HSEsol predicts that stannite-type Cu2CdSnSe4 has a ΔEf of -0.49 eV atom⁻¹.
Measurements on Bi2Se3 (R-3m) find a formation enthalpy of -33.5 kcal/mol (298 K, high-temperature calorimetry). HSE06+D3 gives rhombohedral Bi2Se3 in R-3m a ΔEf of -0.42 eV atom⁻¹.
As measured, Li2Se (Fm-3m) has a formation enthalpy of -96 kcal/mol, or -1.39 eV/atom (298 K). BEEF-vdW, with its ensemble's spread predicts that antifluorite Li2Se has a ΔEf of -1.29 eV atom⁻¹.
DFT (r2SCAN) gives triclinic TlInP2Se6 in P-1, No. 2 a ΔEf of -0.38 eV atom⁻¹.
BLYP gives hexagonal FeGe in P6/mmm, No. 191 a ΔEf of 0.01 eV atom⁻¹.
revPBE+D3 predicts that Gd3Ga5O12 garnet has a ΔEf of -2.50 eV atom⁻¹.
In experiments on Zr2Co (I4/mcm), the formation enthalpy is -79.19 kJ/mol (298 K, direct synthesis calorimetry). DFT (r2SCAN) predicts that tetragonal Zr2Co in I4/mcm, No. 140 has a ΔEf of -0.17 eV atom⁻¹.
Measurements on AgInTe2 (I-42d) find a formation enthalpy of -115.1 kJ/mol (powder, 298 K, solid-state EMF at 420-489 K). RPBE predicts that AgInTe2 in I-42d has a ΔEf of -0.33 eV atom⁻¹.
As measured, YRh2 (Fd-3m) has a formation enthalpy of -196.2 kJ/mol, or -0.6778 eV/atom (powder, direct synthesis calorimetry at 1473 K). rev-vdW-DF2 gives cubic YRh2 in Fd-3m, No. 227 a ΔEf of -0.75 eV atom⁻¹.
As measured, FePt (P4/mmm) has a formation enthalpy of -45.9 kJ/mol (give or take 0.02). HSE06+D3 gives L10 FePt in P4/mmm a ΔEf of -0.47 eV atom⁻¹.
r2SCANh predicts that triclinic Pb2V2O5(SeO3)2 in P-1, No. 2 has a ΔEf of -1.69 eV atom⁻¹.
Experimentally, CuGaTe2 (I-42d) has a formation enthalpy of -168.2 kJ/mol. revTPSS gives chalcopyrite CuGaTe2 a ΔEf of -0.18 eV atom⁻¹.
Measurements on MgCu2 (Fd-3m) find a formation enthalpy of -33.9 kJ/mol (MgCu2 type (C15), 298 K). AM05 gives C15 MgCu2 a ΔEf of -0.12 eV atom⁻¹.
As measured, B4C (R-3m) has a formation enthalpy of -71 kJ/mol (298 K). BEEF-vdW predicts that monoclinic B4C in Cm, No. 8 has a ΔEf of -0.11 eV atom⁻¹.
Experimentally, CrN (Fm-3m) has a formation enthalpy of -28.26 kcal/mol (298 K). PBE+D3 gives rock-salt CrN in Fm-3m a ΔEf of -0.55 eV atom⁻¹.
When CaZrO3 (Pnma) is measured, the formation enthalpy is -1767 kJ/mol (298 K, Kubaschewski's thermochemical tables). vdW-DF3-opt2 predicts that cubic CaZrO3 in Pm-3m, No. 221 has a ΔEf of -3.34 eV atom⁻¹.
DFT-LDA gives MoSi2-type Hf2Cu in I4/mmm a ΔEf of -0.16 eV atom⁻¹.
DFT (r2SCAN) predicts that tetragonal LaOBr in P4/nmm, No. 129 has a ΔEf of -3.29 eV atom⁻¹.
r2SCAN+D3 gives K3YF6 in P21/c a ΔEf of -3.61 eV atom⁻¹.
Experimentally, P4O10 (R3c) has a formation enthalpy of -713.2 kcal/mol, or -2.209 eV/atom (hexagonal (H form), 298 K). DFT-LDA predicts that hexagonal P4O10 has a ΔEf of -2.23 eV atom⁻¹.
BEEF-vdW, with its ensemble's spread predicts that tetragonal La3Si2 in P4/mbm, No. 127 has a ΔEf of -0.62 eV atom⁻¹.
In the lab, Cd3As2 (I41/acd) shows a formation enthalpy of -56.01 kJ/mol, or -0.1161 eV/atom (emf of a molten-salt cell). MS2 predicts that alpha-Cd3As2 in I4_1/acd, No. 142 has a ΔEf of -0.05 eV atom⁻¹.
LAK predicts that cubic TmPt2 in Fd-3m, No. 227 has a ΔEf of -1.11 eV atom⁻¹.
Experiment gives WB (I41/amd) a formation enthalpy of -66.1 kJ/mol (tetragonal, 298 K). optB86b-vdW gives α-WB a ΔEf of -0.37 eV atom⁻¹.
Measurements on GdPd (Cmcm) find a formation enthalpy of -165.2 kJ/mol (powder, direct synthesis calorimetry). DFT (r2SCAN) predicts that orthorhombic GdPd in Cmcm, No. 63 has a ΔEf of -0.85 eV atom⁻¹.
In the lab, SeCl4 (C2/c) shows a formation enthalpy of -188.3 kJ/mol, or -0.3903 eV/atom (298 K). BLYP predicts that β-SeCl4 (remark: it relaxed far from the starting structure) has a ΔEf of -0.34 eV atom⁻¹.
B3LYP gives Sr3Cr2O8 in R-3m a ΔEf of -2.66 eV atom⁻¹.
RPBE gives type-II clathrate Na3Si17 a ΔEf of 0.01 eV atom⁻¹.
revPBE predicts that elpasolite Cs2AgBiBr6 has a ΔEf of -1.13 eV atom⁻¹.
In experiments on Cr23C6 (Fm-3m), the formation enthalpy is -328.4 kJ/mol, or -0.1174 eV/atom (cubic, 298 K). DFT-LDA predicts that Cr23C6 in Fm-3m has a ΔEf of -0.15 eV atom⁻¹.
DFT (r2SCAN) gives α-AgGaO2 in R-3m a ΔEf of -1.42 eV atom⁻¹.
MS2 gives spinel MnCr2S4 a ΔEf of -1.00 eV atom⁻¹.